## TaLaON2 perovskite in Imma, orthorhombic
HSE06 results
calculated least direct gap: 1.48 eV
experiment: TaLaON2 (alloy, Imma): band gap = 2.0 eV (optical measurement)